compound  space group  system  theory  remark  result  measured
HfPo  F-43m  -  HSE06  -  electronic density of states near the Fermi level (within about 0.2 eV) 1.643 states/eV per atom  -
HfTiCu  Cmmm  -  GGA-PBEsol  -  Debye temperature from elastic constants 320.4 K  -
Mo3Au  Pm-3n  -  HSE06  doubtful: it includes the strain energy of another functional's geometry  heat of formation 0.3 eV atom⁻¹  -
PbZn3S4  R3m  -  PET-OMAD-S (machine-learned potential)  without LO-TO splitting  highest optical phonon frequency at Γ 337 cm-1  -
R-Nb2O5  -  +1.2% [001] uniaxial strain  vdW-DF3-opt1  -  hole effective mass (harmonic mean over directions) 1.929 m_0; E(ε) − E(0) 1.208 meV per atom; longitudinal stress in uniaxial tension (+) or compression (−) 2.409 GPa  -
ordered InP0.4Sb0.6  Imm2  -  LDA  -  heat of formation -0.1 eV atom⁻¹  -
HfMn2Ag3  P4/mmm  -  GGA-PBEsol  -  volume 16 Å3/atom  -
Sc3WN4  P2/c  -  PET-OMat-S (machine-learned potential)  without LO-TO splitting  highest optical phonon frequency at Γ 605 cm-1  -
Ca2FeMoO6  I4/m  on the lattice of Sr2FeMoO6  GGA-PBEsol  -  electronic density of states near the Fermi level (within about 0.2 eV) 0.218 states/eV per atom; spin polarization ratio near the Fermi energy -100 %; maximum local spin moment 3.697 μB  unstrained Ca2FeMoO6 (P21/c): ordered moment 4 μB (for Fe, neutron diffraction)
Mg4Pd3Cd  R-3m  -  LDA  -  electronic density of states near the Fermi level (within about 0.2 eV) 0.358 states/eV per atom  -
Ta4Te7S  Pm  +1.5% biaxial strain in the (001) plane  r2SCAN+rVV10  -  electronic density of states near the Fermi level (within about 0.4 eV) 0.506 states/eV per atom  -
Sr2NiAuAl4  Amm2  (001) in-plane biaxial strain of -3%  GGA-PBEsol  -  volume 21 Å3/atom  -
NdAuIn3  I4mm  -  PET-OMat-S (machine-learned potential)  -  incompressibility 67 GPa  -
NiPt2PdSi4  Pm  -  PET-OMat-S (machine-learned potential)  -  heat of formation -0.6 eV atom⁻¹  -
W2MoAl7Co  Cm  -  vdW-DF2  -  volume 15 Å3/atom  -
Ba4Al6O12Te  I-43m  -  rMS-RPBEl  -  me* 0.39 m_0  -
NbMn8Ni3  P3m1  -  vdW-DF-C09  doubtful: it includes the strain energy of another functional's geometry  heat of formation 0.0 eV atom⁻¹  -
CuPt-ordered Ga2PAs  R3m  at 2 GPa  GW (G0W0@PBE)  -  calculated bandgap 1.9 eV  GaP0.5As0.5 (alloy, F-43m) at ambient pressure: band gap 2.05 eV
CaCoSb2  P4/nmm  at 2 GPa  r²SCAN  -  net magnetization 0.2 μB per atom  -
As2OS2  P4/nmm  -  HISS  doubtful: the gap is so narrow that the bands may be inverted  hole effective mass (harmonic mean over directions) 0.026 m_0  -
WAu3  Pmmn  -  PET-OMat-S (machine-learned potential)  -  volume 17 Å3/atom  -
PtNiAl2  Fm-3m  -  EAM (force field)  without LO-TO splitting  highest optical phonon frequency at Γ 258 cm-1  -
AlPO4  Cmcm  -  HSE06  -  density ρ 3.485 g/cm^3; mean nearest-neighbor separation 1.571 Å; a 5.096 Å; b lattice parameter 7.578 Å; cell parameter along the c axis 6.019 Å; mean distance d_avg of the 4 nearest atoms from the P site 1.532 Å  AlPO4 (rhombohedral): density 2.56 g/cm³ (298 K)
UIr2Ge2  I4/mmm  +3% biaxial strain in the (001) plane, other dimensions held  GGA-PBEsol  not the ground state  net magnetization 0.5 μB per atom  -
ordered FrNa0.5Li0.5S  P-4m2  -  GGA-PBEsol  -  lowest zone-center optical phonon frequency (negative if imaginary) 43.29 cm-1; ⟨ε∞⟩ 4.497; long-wavelength refractive index n∞ averaged over polarisation directions 2.121; refractive index difference ne − no -0.030  -
Co3AgCu2  P3m1  -  PBEsol+SOC  -  net magnetization 0.8 μB per atom  -
PbGeSeO6  P312  -  LDA  -  heat of formation -1.5 eV atom⁻¹  -
Cr3Co4Sn2  P-3m1  -  GGA-PBEsol  not the ground state  density ρ 9.123 g/cm^3; mean nearest-neighbor separation 2.486 Å; a 4.128 Å; cell parameter along the c axis 7.761 Å; mean distance d_avg of the 14 nearest atoms from the Cr site 2.710 Å  -
PbMg2S3  P3m1  -  MACE-MPA-0 (machine-learned potential)  -  volume 27 Å3/atom  -
CuAlSiTe4  I-4  -  GGA-PBEsol  -  calculated bandgap 0.8 eV  -
Zr3NbAl2C2  P3m1  -  HSE12  -  calculated bandgap 0.0 eV  -
C4H5ClN2O4  P2_1/c  pressurized to 1.5 GPa  r2SCAN+rVV10  -  calculated bandgap 3.5 eV  -